Computed values

ZnMoN2 in P63/mmc
functional: HSE06
calculated lowest direct bandgap: 2.384 eV

MgTlBiCl6 in P312, +1.2% biaxial strain in the (11-20) plane
functional: r2SCAN+rVV10+SOC
calculated lowest direct bandgap: 3.018 eV

MgTiIrRh in F-43m
functional: BEEF-vdW
DOS near E_F (about ±0.2 eV): 0.165 states/eV per atom
⟨v_F⟩: 3.799 10⁵ m/s
G_VRH: 89.24 GPa
polycrystalline Young's modulus (Hill): 228.3 GPa
elastic stiffness coefficient c11: 285.4 GPa
elastic stiffness coefficient c12: 115.5 GPa

HfSiO4 in I41/amd
functional: PBEsol
bulk modulus K: 235 GPa

Pb6SSe5 in C2/m, +1% biaxial strain in the (100) plane
functional: PBEsol
lowest ω_opt(Γ) (< 0 if imaginary): 35.32 cm⁻¹

Hf3TaC4 in Pmmm
functional: r2SCAN
DOS near E_F (about ±0.2 eV): 0.177 states/eV per atom

HfNi2Si2 in I4/mmm
functional: HSE06
ΔE_f: -0.81 eV atom⁻¹

LaBrI2 in Cmcm, -1.5% biaxial strain in the (010) plane
functional: r2SCAN+D3(BJ)
remark: without LO-TO splitting
ω_max(Γ): 167 cm⁻¹

NaBaAgPbSe4 in I-4
functional: r2SCAN+rVV10
average electron effective mass: 0.33 m_e

ordered Sr0.5Ca0.5S in R-3m
functional: PET-OMAD-S (machine-learned potential)
elastic stiffness coefficient c44: 43.94 GPa
polycrystalline Poisson's ratio ν (Hill average): 0.238
isotropic aggregate V_P: 5.614 km/s
shear sound speed (polycrystalline): 3.292 km/s
θ_D^el: 374.5 K

Sn3STe3Se2 in P1
functional: rVV10
V/N: 29.1 Å³/atom

NaLuP2O6 in R3
functional: WC
average electron effective mass: 0.77 m_e

LaCoNiP2 in I-4m2, -1% biaxial strain in the (001) plane
functional: PBEsol
remark: without LO-TO splitting
ω_max(Γ): 357 cm⁻¹

Hf4CN3 in Pm-3m
functional: HSE06
V/N: 11.8 Å³/atom

Ba2ZrSnO6 in Fm-3m, at 1.5 GPa
functional: HSE06
calculated lowest direct bandgap: 6.035 eV
experiment: BaZr0.5Sn0.5O3 (alloy, Pm-3m) at ambient pressure: band gap = 4.2 eV (UV-vis diffuse reflectance at room temperature)

ordered CdS0.6Te0.4 in I-4m2, -2.25% uniaxial strain along [001]
functional: r2SCAN
calculated lowest direct bandgap: 1.013 eV

beta-Cu2HgI4 in I-42m, +3% uniaxial strain along [001]
functional: HSE06
remark: without LO-TO splitting
ω_max(Γ): 128 cm⁻¹

TiSiO4 in Cmmm
functional: TASK
average electron effective mass: 1.05 m_e

InB2As2Sb in Imm2
functional: PET-OMAD-S (machine-learned potential)
lowest ω_opt(Γ) (< 0 if imaginary): 65.71 cm⁻¹

ordered Cd0.2Mg0.6Zn0.2S0.4Te0.6 in Cm, -1.6% biaxial strain in the (001) plane
functional: PBEsol
V/N: 27.5 Å³/atom

Zr3CoNi2Zn3 in P-62m
functional: PET-OMat-S (machine-learned potential)
bulk modulus K: 127 GPa

LaYSn2 in Amm2
functional: r2SCAN
D_calc: 6.438 g/cm³
mean distance to the closest neighbouring atom: 3.127 angstrom
cell parameter a: 4.382 angstrom
length of lattice vector b: 4.665 angstrom
lattice parameter c: 11.74 angstrom
mean Sn-site bond distance (CN = 2): 3.034 angstrom

Ba2LaTaO6 in C2/m, -3% biaxial strain in the (001) plane, other dimensions held
functional: r2SCAN+D3(BJ)
strain energy: 27.68 meV/atom
mean in-plane stress σ_∥ (positive = tensile): -9.795 GPa

La2YRh3C6 in C2
functional: PBEsol
remark: doubtful: it relaxed to a cell whose proportions differ from the given one's by over 8%
ΔE_f: -0.34 eV atom⁻¹

La2C2N4ClF in Pm
functional: r2SCAN
cell parameter a: 5.408 angstrom
length of lattice vector b: 3.897 angstrom
lattice parameter c: 7.306 angstrom
D_calc: 4.468 g/cm³
mean distance to the closest neighbouring atom: 1.786 angstrom
β (conventional cell): 95.47 deg

RhPt3 in Pmmm
functional: PBEsol+DMFT
largest local d moment surviving at long times in the paramagnet: 0.258 μ_B
maximum instantaneous local moment of a d shell: 1.310 μ_B
ratio of the quasiparticle effective mass to the band mass: 1.108

In2GaAs3 in Imm2
functional: PBEsol
remark: without LO-TO splitting
ω_max(Γ): 248 cm⁻¹

Ba2SrS3 in Immm
functional: PBEsol
shear sound speed (polycrystalline): 2.576 km/s
θ_D^el: 274.1 K

Sr2RuGa in R3m, +1.5% biaxial strain in the (0001) plane
functional: HSE06
calculated band-gap energy: 0.00 eV

Al5Sb3Se3 in Pmm2
functional: PET-MAD-S 1.6 (machine-learned potential)
G_VRH: 20.90 GPa
polycrystalline Young's modulus (Hill): 52.62 GPa
polycrystalline Poisson's ratio ν (Hill average): 0.259
isotropic aggregate V_P: 4.051 km/s
shear sound speed (polycrystalline): 2.311 km/s
θ_D^el: 250.5 K

wurtzite MgTe
functional: BLYP
V/N: 36.3 Å³/atom
experiment: volume = 33.00 Å³/atom (diffraction)

GaAl2P2As in Imm2
functional: vdW-DF-C09
remark: doubtful: it includes the strain energy of another functional's geometry
ΔE_f: -0.48 eV atom⁻¹